First-principles data

Task: estimate the GGA-PBEsol result for tetragonal ZrGd$_{3}$O (P$\bar{4}$m2, #115) (-1.5% [001] uniaxial strain).
Answer: length of lattice vector a 4.822 Å, cell parameter along the c axis 4.720 Å, mass density 8.759 g/cm3, average nearest-neighbour interatomic distance 2.583 Å, shortest bond length from O to its first coordination sphere 2.360 Å and longest O bond length in the first coordination shell 2.411 Å

Q: What does r2SCAN meta-GGA give for orthorhombic IrFe$_{5}$ (Cmmm, #65)?
A: The length of lattice vector a is 4.120 Å, the unit-cell edge length b is 8.765 Å, the cell parameter along the c axis is 4.106 Å, the mass density is 10.56 g/cm3 and the average nearest-neighbour interatomic distance is 2.506 Å.

Q: What does GGA-PBEsol give for tetragonal GaAg$_{2}$SrGe (I4mm, #107)?
A: The length of lattice vector a is 4.478 Å, the cell parameter along the c axis is 10.44 Å, the mass density is 7.067 g/cm3 and the average nearest-neighbour interatomic distance is 2.719 Å.

Q: What does r2SCAN meta-GGA give for tetragonal In$_{4}$RbI$_{5}$ (I4/m, #87)?
A: The length of lattice vector a is 11.18 Å, the cell parameter along the c axis is 7.073 Å, the mass density is 4.434 g/cm3 and the average nearest-neighbour interatomic distance is 3.467 Å.

Task: estimate the r2SCAN meta-GGA result for tetragonal rutile VO$_{2}$ (at 2.5 gigapascals).
Answer: length of lattice vector a 4.524 Å, cell parameter along the c axis 2.822 Å, mass density 4.768 g/cm3, average nearest-neighbour interatomic distance 1.906 Å, shortest bond length from V to its first coordination sphere 1.906 Å and longest V bond length in the first coordination shell 1.918 Å
In experiments on VO2 (rutile, P42/mnm) at ambient pressure, a = 4.55, c = 2.86 Å (high-temperature phase, above 68 C). In experiments on VO2 (tetragonal, P42/mnm) at ambient pressure, the density is 4.65 g/cm³ (theoretical density).

Task: estimate the r2SCAN meta-GGA result for Sc2AsBi (P63/mmc) (at 1.5 GPa).
Answer: length of lattice vector a 4.005 Å, cell parameter along the c axis 13.42 Å, mass density 6.661 g/cm3, average nearest-neighbour interatomic distance 2.803 Å and ⟨d$_{NN}$⟩ (As site, 6-fold coordination) 2.745 Å

Task: estimate the r2SCAN meta-GGA result for rhombohedral ordered Hg$_{0.5}$Zn$_{0.5}$S$_{0.5}$Se$_{0.5}$ (R3m, #160).
Answer: length of lattice vector a 4.095 Å, cell parameter along the c axis 20.11 Å, mass density 6.429 g/cm3 and average nearest-neighbour interatomic distance 2.418 Å

Task: estimate the r2SCAN meta-GGA result for tetragonal Ni$_{4}$Pt (I4/m, #87).
Answer: length of lattice vector a 5.677 Å, cell parameter along the c axis 3.601 Å, mass density 12.30 g/cm3, average nearest-neighbour interatomic distance 2.483 Å, shortest bond length from Pt to its first coordination sphere 2.546 Å and longest Pt bond length in the first coordination shell 2.557 Å

Q: What does GGA-PBEsol give for tetragonal Sc$_{4}$La (I4/mmm, #139) (+1.2% [001] uniaxial strain)?
A: The length of lattice vector a is 3.289 Å, the cell parameter along the c axis is 23.76 Å, the mass density is 4.118 g/cm3, the average nearest-neighbour interatomic distance is 3.237 Å, the shortest bond length from Sc to its first coordination sphere is 3.223 Å and the longest Sc bond length in the first coordination shell is 3.482 Å.

Task: estimate the r²SCAN+D3(BJ) result for InGaS2Se (Cmc21) (-2.25% uniaxial strain along [010]).
Answer: length of lattice vector a 3.862 Å, unit-cell edge length b 19.09 Å, cell parameter along the c axis 6.222 Å, mass density 4.743 g/cm3, average nearest-neighbour interatomic distance 2.352 Å and shortest bond length from S to its first coordination sphere 2.230 Å

Task: estimate the r2SCAN meta-GGA result for Pd2AlGa (P4/mmm).
Answer: length of lattice vector a 4.290 Å, cell parameter along the c axis 3.112 Å, mass density 8.973 g/cm3 and average nearest-neighbour interatomic distance 2.650 Å

Q: What does GGA-PBEsol give for Pt4NiPd3Si4 (I-42m)?
A: The length of lattice vector a is 5.201 Å, the cell parameter along the c axis is 12.34 Å, the mass density is 12.64 g/cm3 and the average nearest-neighbour interatomic distance is 2.347 Å.

Q: What does r2SCAN meta-GGA give for tetragonal Pd$_{4}$Zr$_{3}$Sb$_{4}$ (I$\bar{4}$2m, #121)?
A: The length of lattice vector a is 6.347 Å, the cell parameter along the c axis is 12.52 Å, the mass density is 7.814 g/cm3 and the average nearest-neighbour interatomic distance is 2.712 Å.

Task: estimate the HSE06 hybrid DFT result for hexagonal CuLa$_{3}$SiSe$_{7}$ (P6$_{3}$, #173).
Answer: length of lattice vector a 10.77 Å, cell parameter along the c axis 6.103 Å, mass density 5.753 g/cm3, average nearest-neighbour interatomic distance 2.489 Å and average distance from Si to its 4 nearest neighbors 2.274 Å
Measurements on it find a = 10.61 Å (hexagonal) and a density of 5.836 g/cm³ (hexagonal, calculated from X-ray cell).

Task: estimate the r2SCAN meta-GGA result for monoclinic HgZnMgO$_{3}$ (P2/m, #10) (-2% [001] uniaxial strain).
Answer: length of lattice vector a 5.392 Å, unit-cell edge length b 3.129 Å, cell parameter along the c axis 8.497 Å, mass density 7.916 g/cm3, average nearest-neighbour interatomic distance 2.044 Å and avg. transverse strain ε$_{T}$ 0.754 %

Task: estimate the HSE06 hybrid DFT result for rhombohedral NbCsCl$_{6}$ (R$\bar{3}$, #148) (at 2 gigapascals) (remark: doubtful: two programs disagree under PBEsol).
Answer: length of lattice vector a 9.323 Å and volume strain ε$_{V}$ -16.09 %

Q: What does r2SCAN meta-GGA give for orthorhombic MgSb$_{2}$ (Pna2$_{1}$, #33)?
A: The length of lattice vector a is 11.19 Å, the unit-cell edge length b is 6.193 Å, the cell parameter along the c axis is 6.248 Å, the mass density is 4.107 g/cm3, the average nearest-neighbour interatomic distance is 2.805 Å and the average distance from Sb to its 4 nearest neighbors is 2.833 Å.

Task: estimate the HSE06 hybrid DFT result for BaSiF6 (R-3m) (+3% uniaxial strain along [0001]).
Answer: length of lattice vector a 7.205 Å, cell parameter along the c axis 7.226 Å, mass density 4.284 g/cm3, average nearest-neighbour interatomic distance 1.832 Å, shortest bond length from Ba to its first coordination sphere 2.801 Å and longest Ba bond length in the first coordination shell 2.949 Å
Experiment gives unstrained BaSiF6 (R-3m) a = 7.185, c = 7.01 Å and a density of 4.279 g/cm³.

Q: What does r2SCAN meta-GGA give for GaInO$_{3}$ II?
A: The length of lattice vector a is 3.321 Å, the cell parameter along the c axis is 12.04 Å, the mass density is 6.713 g/cm3, the average nearest-neighbour interatomic distance is 1.988 Å, the shortest bond length from In to its first coordination sphere is 2.188 Å and the longest In bond length in the first coordination shell is 2.188 Å.
In experiments on it, a = 3.31, c = 12.039 Å (database record of J. Inorg. Nucl. Chem. 30).

Q: What does r2SCAN meta-GGA give for triclinic ZrNa$_{2}$Cs$_{2}$S$_{3}$Se (P1, #1)?
A: The length of lattice vector a is 6.832 Å, the unit-cell edge length b is 6.946 Å, the cell parameter along the c axis is 7.743 Å, the mass density is 2.824 g/cm3 and the average nearest-neighbour interatomic distance is 2.749 Å.

Task: estimate the r2SCAN meta-GGA result for tetragonal In$_{2}$AuPd (P4/mmm, #123) (at 5 gigapascals).
Answer: length of lattice vector a 3.298 Å, mass density 12.34 g/cm3, average nearest-neighbour interatomic distance 2.834 Å, shortest bond length from Pd to its first coordination sphere 2.812 Å, longest Pd bond length in the first coordination shell 2.812 Å and volume strain ε$_{V}$ -4.178 %

Q: What does r2SCAN meta-GGA give for tetragonal ordered TiPdAuIn$_{0.5}$Al$_{0.5}$ (P$\bar{4}$m2, #115)?
A: The length of lattice vector a is 4.425 Å, the cell parameter along the c axis is 6.719 Å, the mass density is 10.66 g/cm3 and the average nearest-neighbour interatomic distance is 2.724 Å.

Q: What does r2SCAN meta-GGA give for ZrPdSn (F-43m)?
A: The length of lattice vector a is 6.361 Å, the mass density is 8.162 g/cm3, the average nearest-neighbour interatomic distance is 2.755 Å and the shortest Pd nearest-neighbor distance is 2.755 Å.
Experimentally, ZrPdSn (F-43m) has a = 6.321 Å (diffraction) and a density of 8.32 g/cm³ (AgAsMg type, powder, X-ray density).

Q: What does r2SCAN meta-GGA give for rock-salt HfC (Fm$\bar{3}$m, #225) ((111) in-plane biaxial strain of +3%)?
A: The length of lattice vector a is 4.712 Å, the mass density is 12.11 g/cm3, the average nearest-neighbour interatomic distance is 2.356 Å, the shortest bond length from C to its first coordination sphere is 2.356 Å, the longest C bond length in the first coordination shell is 2.356 Å and the lattice strain perpendicular to the (111) planes is -1.419 %.
Experiment gives unstrained HfC (NaCl type, Fm-3m) a density of 12.67 g/cm³ (X-ray density). Experiment gives unstrained HfC (fcc, Fm-3m) a = 4.638 Å.